Calculated properties

SevenNet-l3i5+D3(BJ) (machine-learned potential) run on zinc-blende AlP [F-43m], +2.4% biaxial strain in the (110) plane finished: total energy per atom referenced to zero strain = 12.46 meV atom⁻¹, mean in-plane stress σ∥ (positive = tensile) = 4.026 GPa
PET-OMat-S (machine-learned potential) run on Cr2AgTe4 [Fd-3m], +1% biaxial strain in the (001) plane finished: cell volume per atom = 27.4 Å^3/atom; vs observed: unstrained Cr2AgTe4 (Fd-3m): volume = 26.25 Å³/atom (diffraction)
MACE-MPA-0 (machine-learned potential) run on Sb₂SSeTe, two-dimensional crystal, +4.5% biaxial strain in its plane (remark: without LO-TO splitting) finished: highest phonon wavenumber at q = 0 (without LO–TO splitting) = 196 cm-1
PET-OMat-S (machine-learned potential) run on Pb4S2SeTe [Cmmm], -1% uniaxial strain along [010] finished: total energy per atom referenced to zero strain = 1.095 meV atom⁻¹, axial stress under uniaxial loading (tensile positive) = -1.169 GPa
LDA run on ordered Sr₀.₅Ca₀.₅ZrO₃ [Imm2, orthorhombic] finished: D_calc = 5.179 g/cm3, nearest-neighbor distance averaged over all atoms = 2.130 angstrom, length of lattice vector a = 5.724 angstrom, lattice parameter b = 7.987 angstrom, unit-cell edge length c = 5.697 angstrom, avg. NN distance at the Zr site (6 neighbors) = 2.078 angstrom
PBEsol run on BAs, sheet finished: conduction band minimum below the vacuum level = 4.22 eV
PBE+U run on CaMn₃Pt₄O₁₂ [Immm, orthorhombic] finished: largest atomic spin magnetic moment = 4.500 Bohr magnetons
PBE run on W12Pt2AgAl [P2/m] finished: N(E) within ~0.4 eV of EF = 0.721 states/eV per atom